DFT results

At the PBE level, a PbGeCSi(11-20) slab [R3m, #160] (thickness t = 5.8 Å) shows a nearest-neighbor distance averaged over all atoms of 2.091 Å, a slab thickness d between the centres of the outermost atoms of 4.717 Å and a closest atom–atom distance of 1.767 Å.
At the r2SCAN level, the (11-20) surface of ZrNbC2 [R-3m] (9.6 Å film) shows an E_surf of 3.29 J m-2.
According to MACE-MPA-0+D3(BJ) (machine-learned potential), Mg5ZnO6 [P-4m2] has a formation energy referenced to the Pm-3n phases of MgO and ZnO of -2.877 meV atom⁻¹.
At the HSE06@PBE level, a cubic aluminum phosphide(110) slab (thickness t = 11.7 Å) shows a calculated minimum direct band gap of 2.494 eV. In the lab, bulk AlP (F-43m) shows a smallest direct gap of 3.6 eV (298 K, at zone centre).
At the PBEsol level, Bi replacing Sn (BiSn) in ordered Sn0.2Si0.8C [P3m1, #156] (1 of 4 replaced) shows a substitution energy of 2.98 eV.
At the PET-OMat-S (machine-learned potential) level, a Ta2Nb2CN3(11-20) slab [P3m1, #156] (thickness t = 6.0 Å) shows an E_surf of 2.66 J m-2.
At the PBEsol level, Te replacing S (TeS) (site 2 of 6) in Mg2Pb3SnS6 [P3m1, #156] (1 of 18 replaced) (remark: doubtful: it includes the strain energy of another functional's geometry) shows a substitution energy of 1.09 eV.
At the HSE06@PBE level, SiC [P-6m2] shows a calculated minimum direct band gap of 2.806 eV. When SiC (3C, F-43m) is measured, the smallest direct gap is 6.0 eV (298 K).
At the LDA level, ordered Ge0.125Si0.875 [R3m, #160] shows a calculated width of the largest electronic gap close to EF of 0.415 eV and a calculated energy gap between occupied and unoccupied states of 0.415 eV.
At the PBE level, the (010) surface plane of Ta2O5 (tantala) [Cmmm, #65] (thickness t = 19.7 Å) shows an EA of 4.66 eV. In experiments on Ta2O5 (phase not stated), the electron affinity is 3.3 eV.
At the r2SCAN+D3(BJ) level, a neutral Se vacancy (next to 3 Sn) in SnGeSe4 [P-3m1] (24-atom cell) shows an average outward relaxation of the first-neighbor shell around the defect of 0.010 Å and a largest atomic shift in the host crystal of 0.522 Å.
According to PBE, a HfTi5N6(100) slab [C2/m, #12] (thickness t = 12.9 Å) has a nearest-neighbor distance averaged over all atoms of 2.093 Å, a slab thickness d between the centres of the outermost atoms of 10.90 Å and a closest atom–atom distance of 2.026 Å.
At the PBEsol+D3 level, an atomically thin sheet of AlB3N2P2 [Cm, #8] (number of layers: 2) (remark: doubtful) shows an ionisation energy of 5.36 eV.
According to PET-OMAD-S (machine-learned potential), AgCuZn3 [P3m1, #156] has a C44 of 24.10 GPa.
At the PBEsol level, neutral interstitial F (F(i)) in In3GaAl2N6 [P3m1, #156] (supercell of 36 atoms) (remark: doubtful: the moment doesn't fit the electron count, so bands are partly filled on this k-mesh) shows a net spin magnetisation per cell of 0.734 μB and a largest single-site spin moment (m_max) of 0.267 μB.
According to r2SCAN, a Ruddlesden-Popper rubidium tetrachlorocadmate(100) slab (thickness t = 7.8 Å) has an ionisation energy of 6.32 eV.
According to EAM (force field), PtCu2Al2 [C2/m] has a lowest zone-center optical phonon frequency (negative if imaginary) of 109.7 1/cm.
According to PBEsol, W replacing Ta (WTa) in ZrTiTaN3 [P3m1, #156] (1 of 4 replaced) has a near-Fermi-level density of states (DOS, window half-width ≈ 0.4 eV) of 0.367 states/eV per atom.
According to PBE, As replacing S (AsS) in a sheet of WS2 (tungsten disulfide) (12.5% As doping) has a distance between the outermost atomic planes of 3.377 Å, a mean dopant-site bond length (CN = 3) of 2.586 Å and a relative change in area per atom of 1.357 %.
According to PBE+D3, a neutral S monovacancy (VS) in a sheet of ordered GaSe0.5S0.5 (supercell of 32 atoms) has an ionisation energy of 5.64 eV.
According to optB86b-vdW, LaLuB12 [Fm-3m] (remark: doubtful: it includes the strain energy of another functional's geometry) has a ΔHf of -0.43 eV atom⁻¹.
At the PBE level, ordered Mg0.25Cd0.25Zn0.5O [Pm, #6] (remark: doubtful) shows a static dielectric constant ε0 of 10.3.
According to PBEsol, a neutral Mg monovacancy (VMg) in KMgP [P4/nmm, #129] (supercell of 24 atoms) (remark: doubtful: the moment doesn't fit the electron count, so bands are partly filled on this k-mesh) has a net spin magnetisation per cell of 1.111 μB and a largest single-site spin moment (m_max) of 0.159 μB.
At the PBE level, a 4H-germanium(0001) slab (H-capped slab of thickness 6.6 Å) shows a calculated band gap of 0.71 eV.
At the PBE+D3(BJ) level, a neutral As interstitial (As(i)) in ordered Ga0.8Al0.2As [Cm, #8] (30-atom supercell, elemental reference states) (remark: doubtful: it includes the strain energy of another functional's geometry) shows a formation enthalpy of 2.77 eV.
At the MACE-MPA-0 (machine-learned potential) level, ScNbB2 [Pmn21] shows a Voigt–Reuss–Hill shear modulus of 129.4 GPa and an E_Hill of 316.3 GPa.
According to r2SCAN+SOC, a 1T-platinum ditelluride(10-10) slab (thickness t = 7.0 Å) has a near-Fermi-level density of states (DOS, window half-width ≈ 0.2 eV) of 0.171 states/eV per atom.
At the PBE+D3(BJ) level, a neutral Se monovacancy (VSe) (site 3 of 4) in ordered W0.5Mo0.5SSe [P3m1, #156] (36-atom supercell, elemental reference states) shows a formation enthalpy of 2.84 eV.
According to HSE06@PBE, an atomically thin sheet of GaTeCl [Pnnm, #58] (1 ML) has a calculated minimum direct band gap of 3.264 eV.
At the PBEsol level, a LuTiN2(110) slab [P4/mmm, #123] (thickness t = 6.7 Å) shows a workfunction of 2.29 eV.
At the PBE0@PBE level, PbSb2O6-type strontium metaantimonate [P-31m, #162] shows a calculated width of the largest electronic gap close to EF of 5.482 eV and a calculated energy gap between occupied and unoccupied states of 5.482 eV. Experimentally, it has a band gap of 5.0 eV (powder, optical).
At the PBEsol level, B substituting for C (next to 4 Mo and 2 W) in WMoC2 [Pmm2] (12.5% B) shows an a-axis length of 2.830 Å, a b-axis lattice constant of 2.904 Å, a c lattice constant of 5.025 Å, a mean dopant-site bond length (CN = 6) of 2.209 Å and a change in average atomic volume of 1.075 %.